Computed values

With r2SCAN, we obtain for RbKCa2P2 in No. 99 a minimum optical phonon frequency ω_min at the Γ point (imaginary modes negative) of 51.42 1/cm, a κ_l,avg (300 K) of 1.626 W/m-K, a κ_L (⊥ c, 300 K) of 2.067 W/m-K, a κ_L,c(300 K) of 0.742 W/m-K and a κ_l,avg (300 K, no isotope scattering) of 1.639 W/m-K.

With PBEsol+U, we obtain for Zn3S2Se in No. 160 an atomic volume of 19.8 A^3/atom.

With vdW-DF-cx, we obtain for La2Ag3AuSi4 in No. 21 (under 1.5 GPa) a computed band gap of 0.00 eV.

Calculations on Cs2Rb2Br3I in No. 65 with AM05 yield an atomic volume of 48.4 A^3/atom.

Calculations on Fr2AgBiBr3Cl3 in No. 42 with r²SCAN+D3(BJ)-ATM yield an average ε_∞ of 4.234 and a static refractive index n(0) averaged over directions of 2.058.

Calculations on BaPdLi2 in No. 166 with r2SCAN yield a mass density of 4.207 g/cc, an average nearest-neighbor distance of 2.807 Å, a lattice parameter along the a axis of 4.523 Å, a lattice constant c of 17.22 Å and a mean Li-site bond distance (CN = 10) of 3.020 Å.

Calculations on Sr2PtAl in R3m with rev-vdW-DF2 yield a near-Fermi-level density of states (DOS, window half-width ≈ 0.2 eV) of 0.809 states/eV per atom and a Fermi velocity averaged over the Fermi surface of 4.150 10⁵ m/s.

Calculations on InGaS2Te in Cc with r2SCAN yield a mass density of 4.290 g/cc, an average nearest-neighbor distance of 2.400 Å, a lattice parameter along the a axis of 10.53 Å, a lattice parameter b of 10.43 Å, a lattice constant c of 7.229 Å and a conventional unit-cell parameter β of 132.8 deg.

Calculations on Ca2Au3Ga in No. 25 with r2SCAN yield a Debye temperature derived from elastic moduli of 179.1 K.

Calculations on ScPtNi2 in No. 123 (under 10 GPa) with HSE12 (remark: without LO-TO splitting) yield a top zone-centre optical mode of 292 1/cm.

Calculations on TaIrCu4 in No. 216 with LDA yield a near-Fermi-level density of states (DOS, window half-width ≈ 0.2 eV) of 0.235 states/eV per atom.

Calculations on Al4PAs3 in No. 156 with PBEsol yield a CBM effective mass of 0.34 mₑ.

With MS0, we obtain for Ba2Bi2O2TeS2 in No. 12 (remark: doubtful) a hole conductivity effective mass (directional harmonic mean) of 0.582 mₑ.

Calculations on MnAg2SnTe4 in I-42m with r2SCAN yield a near-Fermi-level density of states (DOS, window half-width ≈ 0.2 eV) of 0.043 states/eV per atom, an electron spin polarization in an energy window around E_F of 25.50 % and a maximum site-projected spin moment of 4.504 μ_B.

Experimentally, BN (P63/mmc) has a band gap of 6.4 eV (hexagonal, approximate). Calculations on hexagonal BN with LDA (VWN) yield a computed band gap of 3.99 eV.

Calculations on CdHg3Se3Te in R3m with HSE06 yield an atomic volume of 30.8 A^3/atom.

Calculations on B5P3NSb in R3m with PET-OMat-S (machine-learned potential) yield a formation enthalpy of 0.04 eV per atom.

With PBEsol, we obtain for MnPt8 in I4/mmm a bulk elastic modulus of 269 GPa.

Calculations on Ag5BrI4 in No. 139 with r²SCAN+D4 yield an atomic volume of 27.4 A^3/atom.

In the lab, V2B3 (Cmcm) shows a volume of 8.41 Å³/atom (diffraction). Calculations on V2B3 in No. 63 with SOGGA11 yield an atomic volume of 8.7 A^3/atom.

Calculations on LaScO3 in R3c with r2SCAN (remark: without LO-TO splitting) yield a top zone-centre optical mode of 693 1/cm.

With PET-OMat-S (machine-learned potential), we obtain for Ta3Cr in No. 123 (biaxially strained by +2% in the (100) plane, cell otherwise fixed) a minimum optical phonon frequency ω_min at the Γ point (imaginary modes negative) of 84.75 1/cm.

Calculations on Y6Zn3Al2Ga in No. 71 with LDA yield a near-Fermi-level density of states (DOS, window half-width ≈ 0.4 eV) of 0.656 states/eV per atom.

With PBEsol, we obtain for TaV3C4 in No. 221 a near-Fermi-level density of states (DOS, window half-width ≈ 0.4 eV) of 0.527 states/eV per atom, a polycrystalline shear modulus in the Voigt-Reuss-Hill approximation of 229.4 GPa, an E_VRH of 557.4 GPa, a highest Γ-point phonon frequency of the simulation cell of 762.4 1/cm, a mixing energy relative to TaC and VC in the Fm-3m structure of 52.78 meV atom⁻¹ and a Poisson's ratio (Voigt–Reuss–Hill average) of 0.215.

With r2SCAN, we obtain for In2AlPAs2 in No. 8 a lattice parameter along the a axis of 13.78 Å, a lattice parameter b of 4.165 Å, a lattice constant c of 5.897 Å, a mass density of 4.742 g/cc, an average nearest-neighbor distance of 2.465 Å and an avg. distance from In to its 4 NNs of 2.606 Å.

Calculations on Ti3C2 in R-3m with r2SCAN yield an atomic volume of 12.1 A^3/atom.

With r²SCAN+SOC, we obtain for V2WSi6 in No. 21 a near-Fermi-level density of states (DOS, window half-width ≈ 0.2 eV) of 0.431 states/eV per atom.

With PBEsol, we obtain for BaRhSi2 in R-3m a direction-averaged ρλ of 12.24 10⁻¹⁶ Ω m², a product of resistivity and electron mean free path in the ab plane of 10.33 10⁻¹⁶ Ω m², a c-axis resistivity–mean free path product of 19.43 10⁻¹⁶ Ω m², a Poisson's ratio (Voigt–Reuss–Hill average) of 0.313, a polycrystalline P-wave velocity of 4.886 km/s and a v_t (polycrystal) of 2.549 km/s.

Calculations on Na2SrGeBr6 in No. 146 with PBEsol yield a C33 of 29.61 GPa, a C44 of 10.43 GPa, a Poisson's ratio (Voigt–Reuss–Hill average) of 0.343, a polycrystalline P-wave velocity of 2.957 km/s, a v_t (polycrystal) of 1.445 km/s and a Debye temperature derived from elastic moduli of 153.9 K.

In the lab, LiInS2 (Pna21) shows a volume of 22.43 Å³/atom (diffraction). With rev-vdW-DF2, we obtain for LiInS2 in No. 31 an atomic volume of 23.2 A^3/atom.

With r2SCAN, we obtain for Mg2ScZn6 in No. 191 (lattice parameters set to Mg2TiZn6 values) an average nearest-neighbor distance of 2.623 Å and a mean Sc-site bond distance (CN = 14) of 2.899 Å.

Calculations on Ag2GaBSeS3 in No. 1 with PBEsol yield an average ε_∞ of 8.345 and a static refractive index n(0) averaged over directions of 2.889.